First-principles data

RuCo2Cu4Au2 (Immm) by r²SCAN -> spin polarisation in the vicinity of the Fermi level -53.73 %, maximum local spin moment 2.149 μ_B
Ge<sub>5</sub>S<sub>6</sub> (C2/m) by HSE -> electronic DOS in a window of about ±0.4 eV centered on the Fermi energy 0.272 states/eV per atom
ordered Ba<sub>0.5</sub>Sr<sub>0.5</sub>GeN<sub>2</sub> (I-4) by SCAN -> calculated electronic band gap 3.08 eV
hexagonal LiO (P63/mmc), Hf substituting for Li (site 2 of 2), 1 in 16 by WC -> calculated width of the largest electronic gap close to E<sub>F</sub> 2.243 eV, calculated occupied-unoccupied gap 0.000 eV [observed: undoped LiO (P63/mmc): optical gap = 3.0 eV (powder, 295 K, UV/Vis diffuse reflectance)]
Y<sub>2</sub>CN<sub>2</sub>O<sub>2</sub> (P6<sub>3</sub>/mmc), B-for-C substitution (BC), 1 in 6 by r2SCAN+rVV10 -> calculated width of the largest electronic gap close to E<sub>F</sub> 3.937 eV, calculated occupied-unoccupied gap 0.000 eV
Hf<sub>3</sub>Ta<sub>2</sub>NbN<sub>6</sub> (P3m1), neutral antisite Nb on the Hf sublattice (NbHf) (site 2 of 3), 48-atom cell, from the pure elements by GGA-PBEsol -> formation enthalpy 0.99 eV
purple plague (AuAl<sub>2</sub>) (Fm-3m), Na-for-Al substitution (NaAl), 12.5% Na by TM -> electronic DOS in a window of about ±0.4 eV centered on the Fermi energy 0.334 states/eV per atom
BaUSi<sub>2</sub>O<sub>8</sub> (Cmcm), neutral Si self-interstitial (Si<sub>i</sub>), 24-atom cell by GGA-PBEsol -> displacement d<sub>max</sub> of the most displaced host atom 0.365 Å
Pd<sub>2</sub>AgAuZn (Cmcm) by LDA -> electronic DOS in a window of about ±0.4 eV centered on the Fermi energy 0.276 states/eV per atom
Mo<sub>3</sub>S<sub>4</sub> (R-3), I-for-S substitution (IS) (4-fold site), 1 in 16 by r²SCAN -> substitutional energy 0.95 eV
Ni2AlP (P21/c), (010) surface, 8.2 Å film by rev-vdW-DF2 -> electronic DOS in a window of about ±0.2 eV centered on the Fermi energy 0.529 states/eV per atom
ordered Zr<sub>2</sub>Cu<sub>3</sub>Al<sub>0.5</sub>Ga<sub>0.5</sub> (Fmm2) by GGA-PBEsol -> electronic DOS in a window of about ±0.4 eV centered on the Fermi energy 0.549 states/eV per atom, alloy formation enthalpy from the Fmmm parent compounds Zr<sub>2</sub>Cu<sub>3</sub>Ga and Zr<sub>2</sub>Cu<sub>3</sub>Al 0.681 meV/atom
Ca<sub>2</sub>Ag<sub>3</sub>AuSi<sub>2</sub>S<sub>8</sub> (P2) by r²SCAN -> electron effective mass m* 0.57 m_e
Sc2SnN (P63/mmc), (11-20) surface, 6.5 Å film by GGA-PBEsol -> vacuum work function 3.12 eV
LaRh<sub>2</sub>P<sub>2</sub> (P4/nmm), (100) surface plane, 6.2 Å film by GGA-PBEsol -> electronic DOS in a window of about ±0.2 eV centered on the Fermi energy 0.575 states/eV per atom
CoAgCu<sub>2</sub> (R3m), (11-20) surface plane, 3.9 Å film by r²SCAN -> electronic DOS in a window of about ±0.2 eV centered on the Fermi energy 0.440 states/eV per atom, spin polarisation in the vicinity of the Fermi level -35.93 %, maximum local spin moment 2.098 μ_B